Simulation summary

compound	space group	system	functional	remark	result	expt.
Al3AsPSb	P3m1	on the lattice of Ga3PAsSb	GGA-PBEsol	-	incompressibility 72 GPa	-
ordered Ta0.5Nb0.5N	Imm2	-2% biaxial strain in the (100) plane	PET-OMAD-S (machine-learned potential)	-	strain energy Es 18.41 meV atom⁻¹; avg. in-plane stress (+ = tension) -14.70 GPa	-
Sr2Ca2As2O	Cmm2	+2% biaxial strain in the (100) plane, other dimensions held	PBE0@PBE	-	computed minimum vertical band gap 2.866 eV	-
rock-salt ScN	Fm-3m	-	GGA-PBEsol	-	E − E(P63/mmc) -146.2 meV atom⁻¹	-
NaLiTa2O6	R3	-1.5% uniaxial strain along [1-100]	GGA-PBEsol	-	unit cell dimension a 5.288 angstrom; c 13.80 angstrom; volumetric mass density 7.212 g/cm³; mean nearest-neighbour distance 1.981 angstrom; shortest O–neighbor distance in the first coordination shell 1.918 angstrom; maximum distance from O to its first-shell neighbors 2.269 angstrom	-
LaPrSi4Zn6	P6/mmm	-2.4% biaxial strain in the (0001) plane	PET-OMat-S (machine-learned potential)	-	volume 18.0 Å³ per atom	-
ordered Ta1.5Nb1.5Br8	Cm	+1% biaxial strain in the (001) plane	HSE	doubtful: the step to a band edge, which was taken from another method's bands, may not hold here	computed band gap 0.17 eV	-
NiPtSi	F-43m	-	LDA	-	N(E) within ~0.2 eV of EF 0.492 states/eV per atom; average electron speed at the Fermi level 5.812 10⁵ m/s	-
ordered Hf0.75Zr0.25O2	P-4m2	-	HSE	-	computed minimum vertical band gap 6.073 eV	-
CPbSnTi	P3m1	-	MACE-MPA-0 (machine-learned potential)	without LO-TO splitting	highest Γ-point phonon frequency 554 cm⁻¹	-
YNi2Si	P63/mmc	-	GGA-PBE	-	unit cell dimension a 5.177 angstrom; c 15.28 angstrom	-
HfTi3O8	Cm	-	HSE	-	computed band gap 4.47 eV	-
AlMn2Nb	Fm-3m	+0.5% biaxial strain in the (001) plane	GGA-PBEsol	-	N(E) within ~0.2 eV of EF 0.774 states/eV per atom; average electron speed at the Fermi level 2.260 10⁵ m/s; spin polarization near the Fermi level -96.45 %; highest spin moment of any atom 1.143 Bohr magnetons	-
2H-AsIn	-	-2.4% biaxial strain in the (11-20) plane	SevenNet-l3i5 (machine-learned potential)	-	strain energy Es 8.733 meV atom⁻¹; avg. in-plane stress (+ = tension) -1.959 GPa	-
Cd6SSe2Te3	P3m1	-	GGA-PBEsol	-	unit cell dimension a 4.405 angstrom; c 21.60 angstrom; volumetric mass density 5.707 g/cm³; mean nearest-neighbour distance 2.646 angstrom	-
Pt	Fm-3m	-	SCAN	-	N(E) within ~0.2 eV of EF 1.627 states/eV per atom; average electron speed at the Fermi level 4.747 10⁵ m/s; Hill shear modulus 35.20 GPa; Hill-averaged Young's modulus 101.6 GPa; elastic constant C11 346.4 GPa; elastic constant C12 270.2 GPa	shear modulus 61 GPa (fcc, commercial purity), Young's modulus 168 GPa (fcc), C11 346.7 GPa (fcc, 298 K), C12 254 GPa (fcc)
In3Ga2P2As3	R3m	-	WC	-	volume 25.4 Å³ per atom	-
Ge2O4SnZn	Cm	-	LDA	-	volume 12.8 Å³ per atom	-
beta-InSe	-	-	LDA	without LO-TO splitting	highest Γ-point phonon frequency 229 cm⁻¹	highest zone-centre phonon 227 cm⁻¹ (micro-Raman at room temperature)
karrooite (MgO5Ti2)	-	-	GGA-PBE	-	unit cell dimension a 3.755 angstrom; b-axis lattice constant 9.814 angstrom; c 10.12 angstrom; volumetric mass density 3.565 g/cm³; mean nearest-neighbour distance 1.900 angstrom; closest interatomic contact involving titanium 1.814 angstrom	a = 3.745, b = 9.728, c = 9.99 Å (diffraction, on the paper's own axes), density 3.58 g/cm³
AlCuN2Rb	P-4m2	+1% biaxial strain in the (001) plane	PW91	doubtful: the run may have ended in a false, metastable or unconverged electronic or spin state	N(E) within ~0.2 eV of EF 0.650 states/eV per atom; highest spin moment of any atom 0.000 Bohr magnetons	-
GeN4Si2	P21/m	-1% biaxial strain in the (001) plane	HSE06@PBE	-	computed minimum vertical band gap 5.192 eV	-
AsHgK2	P63/mmc	-	GGA-PBEsol	-	N(E) within ~0.2 eV of EF 0.656 states/eV per atom	-
NbS2Se2W	-	sheet, -0.75% biaxial strain in its plane	LDA	doubtful	work function φ 5.58 eV	-
PtS2	P-3m1	+0.8% biaxial strain in the (0001) plane	PBE+D3(BJ)	-	strain energy Es 1.722 meV atom⁻¹; avg. in-plane stress (+ = tension) 1.972 GPa	-
NbW2	I4/mmm	-	GGA-PBE	-	incompressibility 256 GPa	-
GeHf3O8	C2	+2.25% shear strain between [001] and [010]	HSE	-	computed minimum vertical band gap 6.015 eV	-
Sr2HfZrO6	I4/m	-	revTPSS	doubtful: it includes the strain energy of another functional's geometry	E_f -3.38 eV/atom	-
WO3	P4/nmm	-1% biaxial strain in the (001) plane	GW (G0W0 from PBE)	-	computed band gap 1.18 eV	unstrained WO3 (P21/c): band gap 2.7 eV (indirect)
CGeSi2	Pmn21	+3.6% shear strain between [001] and [010]	vdW-DF-cx	-	N(E) within ~0.2 eV of EF 0.131 states/eV per atom	-
NbP	I41md	-1.5% biaxial strain in the (100) plane	GGA-PBE	-	c 11.26 angstrom; volumetric mass density 6.551 g/cm³; mean nearest-neighbour distance 2.525 angstrom; shortest Nb–neighbor distance in the first coordination shell 2.516 angstrom; maximum distance from Nb to its first-shell neighbors 2.536 angstrom; strain along the (100) plane normal 1.343 %	unstrained NbP (non-centrosymmetric tetragonal, I41md): a = 3.335, c = 11.379 Å (300 K, powder XRD); unstrained NbP (tetragonal, I41md): density 6.5 g/cm³ (298 K)
NiAs-type CuSn	P63/mmc	+2.25% uniaxial strain along [0001]	PBE+SOC	-	computed band gap 0.00 eV	-